Simulation summary

1. ordered ZrS1.25Se0.25Te0.5 (Pm, monoclinic), Br incorporated on the S sublattice (site 5 of 5), 1 in 15: HSE06+D3(BJ) energy of substitution 0.35 eV
2. calcium manganese antimonide CaMnSb2 (P4/nmm, tetragonal), (100) surface plane, 6.4 Å film: PBEsol (remark: not the ground state) electron work function 3.81 eV
3. GeSe2 (I-42d), S substituting for Se, 1 in 32: PBEsol calculated maximum bandgap in the neighbourhood of the Fermi energy 1.361 eV, calculated gap between the highest occupied and lowest unoccupied levels 1.361 eV; vs lab value: undoped GeSe2 (amorphous): optical gap = 2.24 eV (298 K, approximate)
4. intermetallic La2Zn2Al3 (P21/m, monoclinic), neutral Al vacancy (9-fold site), 28-atom cell, from the pure elements: r²SCAN+SOC formation energy E_f 1.49 eV
5. cubic Laves phase lanthanum dialuminide (Fd-3m, cubic), neutral La vacancy, 24-atom cell, Al-rich: PBEsol formation energy E_f 0.62 eV
6. intermetallic TiAgAl2 (I-4m2, tetragonal), neutral N interstitial defect, 36-atom cell: SOGGA average DOS within approximately ±0.4 eV of the Fermi level 0.746 states/eV per atom
7. Hf4Zr4Mo3WIr4 (P-43m): PET-MAD-S 1.6 (machine-learned potential) ΔE_f -0.54 eV atom⁻¹
8. HfTi6Sn4 (R-3m), (10-11) surface, 9.5 Å film: HSE06 calculated band gap 0.00 eV
9. molybdenum diarsenide (C2/m, monoclinic), (010) surface plane, 6.6 Å film: HSE06 calculated band gap 0.00 eV; vs lab value: bulk MoAs2 (C2/m): band gap = 0 eV (a metal, no gap)
10. ordered Ba2Cu2Te0.5S0.5Se2 (P-1, triclinic): HSE06 calculated band gap 1.83 eV
11. calcium ruthenium iron phosphide CaRuFeP2 (I-4m2, tetragonal), Se incorporated on the P sublattice, 1 in 10: HSE06 average DOS within approximately ±0.4 eV of the Fermi level 0.241 states/eV per atom
12. Cd4Mg2S2Se3Te (Cm, monoclinic): PBEsol mean atomic volume 27.3 Å3/atom
13. indium aluminum sulfide InAlS3 (Cmc21, orthorhombic), 2D slab, 1 layer: TM electron affinity (EA) 4.32 eV
14. wurtzite-stannite Cu2MgS4Si, Ge incorporated on the Si sublattice, 1 in 4: B1WC calculated maximum bandgap in the neighbourhood of the Fermi energy 2.594 eV, calculated gap between the highest occupied and lowest unoccupied levels 2.594 eV; vs lab value: undoped Cu2MgS4Si (Pmn21): band gap = 3.2 eV (powder, UV/Vis/NIR diffuse reflectance)
15. delafossite CuO2Y (R-3m, rhombohedral), Sn incorporated on the Y sublattice, 1 in 7: OFR2 calculated gap between the highest occupied and lowest unoccupied levels 0.134 eV
16. OSe2VY (C2/m, monoclinic), Ca incorporated on the Y sublattice, 1 in 6: r²SCAN average DOS within approximately ±0.4 eV of the Fermi level 0.361 states/eV per atom, spin polarization near E_F 87.12 %, total magnetic moment per cell 11.42 Bohr magnetons, largest local magnetic moment (spin contribution) 1.879 Bohr magnetons
17. copper bismuth telluride CuBiTe3 (Cmc21, orthorhombic): HSE06 calculated band gap 0.72 eV
18. Sr3MnN3 (P63/m), S substituting for N, 1 in 12: PBEsol energy of substitution -0.46 eV
19. intermetallic InSnBi, film, in (100) orientation,, about 9 Å thick, with Tl for the outermost In: r²SCAN average DOS within approximately ±0.2 eV of the Fermi level 0.516 states/eV per atom
20. hafnium niobium titanium oxide HfNbTi2O8 (Immm, orthorhombic), neutral O vacancy (next to 1 Nb and 2 Ti), 36-atom cell: r²SCAN average DOS within approximately ±0.4 eV of the Fermi level 0.318 states/eV per atom, spin polarization near E_F 54.19 %, total magnetic moment per cell 2.996 Bohr magnetons, largest local magnetic moment (spin contribution) 0.326 Bohr magnetons
21. Al2Se5 (C2/m), sheet, 1 layer: HSE06+D3 average nearest-neighbor distance 2.405 angstrom, thickness d from the bottommost to the topmost atom 3.503 angstrom, unit cell dimension a 3.757 angstrom, unit-cell parameter b 14.81 angstrom
22. GaAl4PAs4 (P1), S substituting for As (site 4 of 4), 1 in 12: PBEsol (remark: doubtful) energy of substitution -0.02 eV
23. strontium platinum germanide Sr3Pt4Ge2 (C2/m, monoclinic): HSEsol calculated band gap 0.00 eV
24. intermetallic Ir2CoPt (R3m, rhombohedral), neutral Co vacancy, 36-atom cell: HSE06 (remark: doubtful: the cells may be in different spin or electronic states, so their differences needn't come from the stated change) spin polarization near E_F -1.66 %, total magnetic moment per cell 22.16 Bohr magnetons, largest local magnetic moment (spin contribution) 2.389 Bohr magnetons